Calculated properties

4H-ZnS (+1.6% uniaxial strain along [0001], other dimensions held) was studied in PBEsol+D3(BJ), where its calculated lowest direct bandgap equals 1.931 eV. As measured, unstrained ZnS (4H, P63mc) has a band gap of 3.85 eV.

Within HSE06, tetragonal LiCu2BiS4 in I-42m is found to have a ΔEf of -0.43 eV/atom.

trigonal Cd2Hg2SeTe3 in P3m1 was studied in r²SCAN (remark: without LO-TO splitting), where its ω_max(Γ) equals 164 1/cm.

Within PBEsol, rhombohedral NbV2C2 in R-3m is found to have a bulk resistivity × MFP, basal plane of 10.48 10⁻¹⁶ Ω m², a product of resistivity and electron mean free path along the c direction of 9.641 10⁻¹⁶ Ω m², a ν_VRH of 0.266, a polycrystalline longitudinal sound velocity of 8.034 km/s, a polycrystalline transverse sound velocity of 4.540 km/s and a θD^el of 677.9 K.

monoclinic Cs2OsO2F4 in C2/m (+1.2% uniaxial strain along [001]) was studied in OFR2, where its mean atomic volume equals 18.2 Å³/atom.

Within LDA, hexagonal CuAg in P-6m2 is found to have a ΔEf of 0.13 eV/atom.

Within PBEsol, trigonal LiYS2 in P3m1 (remark: without LO-TO splitting) is found to have an ω_max(Γ) of 399 1/cm.

Ti2Au3 in C2/m was studied in PBEsol, where its mean atomic volume equals 16.4 Å³/atom.

trigonal Mo2Fe in P-3m1 (at 2.5 GPa) was studied in PBEsol (remark: without LO-TO splitting), where its ω_max(Γ) equals 259 1/cm.

Within MS0, Ca2Ta2O7 in Fd-3m (-4.5% uniaxial strain along [111], other dimensions held) is found to have a calculated lowest direct bandgap of 2.481 eV.

Within LDA, monoclinic CuGaSeS in Cc is found to have a mean atomic volume of 19.4 Å³/atom.

Within HSE06, Ta4ZnAlN2 in P-6m2 (on the lattice of V4ZnAlN2) is found to have a calculated band-gap energy of 0.00 eV.

tetragonal MgLaCoAl2 in P4/mmm was studied in SevenNet-l3i5 (machine-learned potential), where its mean atomic volume equals 19.7 Å³/atom.

tetragonal ZrAu6Al in P4/mmm was studied in r²SCAN, where its density ρ equals 15.19 g cm⁻³, its avg. NN distance rNN equals 2.870 angstrom, its lattice parameter along the a axis equals 4.285 angstrom, its unit-cell edge length c equals 7.740 angstrom and its Au-site bond length averaged over the 12 nearest neighbours equals 2.935 angstrom.

Within WC, tetragonal Ta3ZrW2 in P4/mmm (+3% uniaxial strain along [001], other dimensions held) is found to have a DOS within ~0.2 eV of EF of 0.994 states/eV per atom.

trigonal InAl2PAs2 in P3m1 (+1% uniaxial strain along [0001]) was studied in PET-MAD-S 1.6 (machine-learned potential), where its lattice thermal conductivity at room temperature, averaged over x, y and z equals 22.30 W/(m·K), its κL perpendicular to c at room temperature equals 26.36 W/(m·K), its lattice thermal conductivity κL along c at room temperature equals 14.18 W/(m·K) and its isotopically pure lattice thermal conductivity κ_pure at room temperature, averaged over x, y and z equals 22.32 W/(m·K).

Within MS-B86bl, C15 NdIr2 is found to have a calculated band-gap energy of 0.00 eV.

Li2MgZn in Fm-3m was studied in HSE06, where its elastic modulus C44 equals 33.88 GPa and its ν_VRH equals 0.259.

trigonal NaLiZnS2 in P3m1 was studied in r²SCAN, where its calculated band-gap energy equals 2.47 eV. Experiment gives NaLiZnS2 (alloy, P-3m1) a band gap of 3.41 eV (UV-Vis transmission).

Within PBEsol, orthorhombic K3AlP2 in Ibam (remark: without LO-TO splitting) is found to have an ω_max(Γ) of 372 1/cm.

Within r2SCAN50, ZnMoO4 in I41/a is found to have a calculated band-gap energy of 6.34 eV. When ZnMoO4 (wolframite, P2/c) is measured, the band gap is 3.22 eV.

Within LDA, tetragonal AgAu5In2 in I4/mmm is found to have a calculated band-gap energy of 0.00 eV.

orthorhombic K2MgTe2 in Ibam (on the lattice of K2CdTe2) was studied in MGGAC, where its calculated band-gap energy equals 3.83 eV.

Within PET-MAD-S 1.6 (machine-learned potential), monoclinic GaAlSSe2 in Cc is found to have an arithmetic mean of the Voigt and Reuss shear moduli of 23.25 GPa, an E_VRH of 56.75 GPa, a ν_VRH of 0.221, a polycrystalline longitudinal sound velocity of 4.065 km/s, a polycrystalline transverse sound velocity of 2.434 km/s and a θD^el of 277.0 K.